r²SCAN+rVV10 predicts that As3PSn2Zn2 (Pc) has a net magnetization of 0.00 μ_B/atom.
r²SCAN predicts that TaCo3Ru4 (Im-3m) has a mean atomic volume of 13.7 Å^3/atom.
r²SCAN+rVV10 predicts that Cu2MoTe5 (P2) has a mean atomic volume of 27.5 Å^3/atom.
r²SCAN gives the O6TiZr2(1 0 1) surface (I41/amd) a specific surface energy of 0.95 J/m2.
HSE gives B2Li2Se5 (C2/c) a theoretical band gap of 2.51 eV.
OFR2 predicts that CoFeP (P-62m) has a density of 7.61 g/cm³ and a total DOS at the Fermi energy of 0.21 per eV per atom.
r²SCAN gives Rh4Sc3Zn5 (P-3m1) a density of 7.98 g/cm³, an E_coh of 4.03 eV per atom and a total DOS at the Fermi energy of 0.638 per eV per atom.
r²SCAN predicts that the Co4Fe3(4 0 -1) surface (C2/m) has a specific surface energy of 2.58 J/m2.
r²SCAN predicts that NbTl3Sn (R-3m) has a mean atomic volume of 28.6 Å^3/atom.
r²SCAN+DMFT at 600 K with a fixed double counting gives Fe4ScSi2 (Pnnm) (double counting: fixed, bands: r2scan, kelvin: 600) a smaller of the magnetic-ion shares of the valence and conduction band edge states in DMFT, taken as 0 when no gap exists or a wide band sets it of 0.00 %.
In the lab, Al2Se3 (phase not stated) shows a cohesive energy of 3.93 eV per atom (heats of formation). In the lab, Al2Se3 (α) shows a density of 3.91 g/cm³. r²SCAN+rVV10 predicts that aluminium selenide (Pnma) has a density of 4.16 g/cm³ and an E_coh of 4.08 eV per atom.
r²SCAN+rVV10 gives As2MgNa2 (P4/mbm) a density of 3.30 g/cm³, a formation energy with respect to competing phases of 135 meV atom⁻¹, an E_coh of 2.58 eV per atom and a total DOS at the Fermi energy of 0.09 per eV per atom.
r²SCAN predicts that AgGeF3 (P213) has a net magnetization of 0.00 μ_B/atom.
HSE gives CaO3Re (Pnma) an E_f of -2.16 eV per atom.
Experimentally, KF (Fm-3m) has a band gap of 10.9 eV. r²SCAN predicts that potassium fluoride (F-43m) has a theoretical band gap of 5.75 eV.
r²SCAN+rVV10 predicts that Ru2VO7 (P-1) has a net magnetization of 0.00 μ_B/atom.
r²SCAN gives AlFe2Ir4Mg (P4mm) a modulus of elasticity in shear of 118 GPa and a Young's modulus of 300 GPa.
r²SCAN predicts that N5Ti4 (I4/m) has a modulus of elasticity in shear of 168 GPa and a Young's modulus of 408 GPa.
r²SCAN+U predicts that Co2IBr3 (P2221) has a modulus of elasticity in shear of 6 GPa and a Young's modulus of 14 GPa.
r²SCAN+rVV10 predicts that VAu5BeSb3 (Cm) has a highest magnetic moment on any atom of 2.19 μB, an abs((N_↑ − N_↓)/(N_↑ + N_↓)) at E_F of 1 % and a min(E_non-FM) − E_FM of -166 meV per magnetic atom.
Experimentally, SrZrO3 (Pnma) has a formation enthalpy of -1767.3 kJ/mol (298 K). r²SCAN gives tetragonal strontium zirconium oxide an E_f of -3.58 eV per atom.
r²SCAN+U gives SrFeSiO4 (P1) a density of 4.29 g/cm³.
r²SCAN+U+rVV10 predicts that CrF7Mn (C2221) has a mean atomic volume of 11.0 Å^3/atom.
r²SCAN+rVV10 gives Al2S5Te (P3m1) a mean atomic volume of 21.6 Å^3/atom.